Computed values

compound & symmetry & system & experiment & functional & remark & result \\
\hline
CuF & Fm-3m & - & - & PBEsol & doubtful: the cell is unstable against strain in DFT & elastic constant C11 76.50 GPa; elastic constant C12 113.9 GPa; elastic constant C44 -13.18 GPa \\
cubic Ba2ZrTiO6 & Fm-3m & pressurized to 5 GPa & - & PBE & - & static dielectric constant 101 \\
tetragonal La2NiAlO6 & P4/mmm & - & - & CHGNet 0.3.0 (machine-learned potential) & without LO-TO splitting & highest zone-center phonon 608 cm-1 \\
wurtzite aluminum nitride & - & +2% uniaxial deformation along [11-20] & AlN (F-43m): highest zone-centre phonon = 646 cm⁻¹ (film, infrared spectroscopic ellipsometry) & r²SCAN & without LO-TO splitting & highest zone-center phonon 737 cm-1 \\
W2Mo2S7Se & - & sheet & - & PBEsol & - & calculated band gap 1.7 eV \\
Hf3Zr3WN7 & I4mm & - & - & PET-OMAD-S (machine-learned potential) & - & lowest optical phonon at the zone centre (negative if imaginary) 44.67 cm⁻¹ \\
tetragonal Sr2ZrTiO6 & I4/m & - & - & PBEsol & - & density 5.370 g/cm³; mean distance to the nearest neighbour 2.095 Å; lattice constant a 5.607 Å; lattice constant c 8.072 Å; shortest distance from Ti to another atom 1.957 Å \\
tetragonal Ba2LaNa3O6 & P4/mmm & - & - & MACE-MPA-0 (machine-learned potential) & without LO-TO splitting & highest zone-center phonon 563 cm-1 \\
rhombohedral zinc tin nitride & R-3m & - & - & PBE+D3(BJ) & without LO-TO splitting & highest zone-center phonon 540 cm-1 \\
tetragonal TaMoC2 & P4/mmm & - & - & WC+SOC & - & density of states within about 0.2 eV of the Fermi level 0.449 states/eV per atom; mean Fermi velocity 6.974 10⁵ m/s \\
hexagonal HfMoS4 & P-6m2 & - & - & optB88-vdW & - & calculated band gap 0.0 eV \\
hexagonal NbReS2Te2 & P-6m2 & pressurized to 2 GPa & - & PBE+D3(BJ) & - & density of states within about 0.2 eV of the Fermi level 0.992 states/eV per atom \\
trigonal yttrium scandate & P3m1 & at the lattice parameters of InScO3 & YScO3 (phase not stated): band gap = 5.8 eV (film, co-sputtered on Ge) & PBE0 & - & calculated band gap 6.3 eV \\
rhombohedral Sr3InCrO6 & R-3c & - & - & r²SCAN & - & largest spin moment on one atom 2.850 μB \\
W2MoS3Se3 & - & sheet, in-plane uniaxial ε = +2.4%, ⊥ shortest lattice translation, other dimensions kept constant & - & PBE & doubtful & ionization potential 5.3 eV \\
monoclinic Ru2GeSi & P21 & (001) plane strained biaxially by +0.5% & - & PBEsol & - & longest distance from Ge to its first shell of neighbours 2.992 Å; strain normal to the (001) plane -0.564 % \\
VSnS4 & - & sheet, uniaxial ΔL/L0 = -1% along the in-plane direction orthogonal to a shortest lattice vector & - & PBEsol & - & magnetic moment 0.1 μB/atom \\
Cd4Pb2SeS5 & P3m1 & - & - & PBEsol & doubtful & mean electronic relative permittivity 7.184; long-wavelength refractive index (mean over directions) 2.680 \\
monoclinic Sc2SiGeO7 & Cm & - & - & MACE-MPA-0+D3(BJ) (machine-learned potential) & - & shear modulus (Hill average) 58.99 GPa; Young's modulus (Hill average) 156.2 GPa; Poisson's ratio (Hill average) 0.324; longitudinal speed of sound in a polycrystal 7.757 km/s; transverse speed of sound in a polycrystal 3.958 km/s; elastic Debye temperature 574.6 K \\
rhombohedral ScInGa2O6 & R3 & +1.5% biaxial strain in (0001), no Poisson relaxation & - & r²SCAN & - & electron effective mass 0.29 m_e \\
trigonal WMoN2 & P3m1 & (0001) plane strained biaxially by +0.5% & - & PET-MAD-S 1.6 (machine-learned potential) & - & energy relative to the unstrained cell 0.893 meV/atom; mean in-plane stress, positive in tension 2.795 GPa \\
tetragonal In2GaAlP4 & P-4m2 & (001) plane strained biaxially by -0.5% & - & HSE06@PBE & - & calculated smallest direct gap 2.078 eV \\
hexagonal TiMoN2 & P-6m2 & - & - & PBEsol & - & density of states within about 0.2 eV of the Fermi level 0.599 states/eV per atom; mean Fermi velocity 2.557 10⁵ m/s \\
trigonal CdMg5Se6 & P3m1 & - & - & GLLB-SC & - & calculated band gap 3.4 eV \\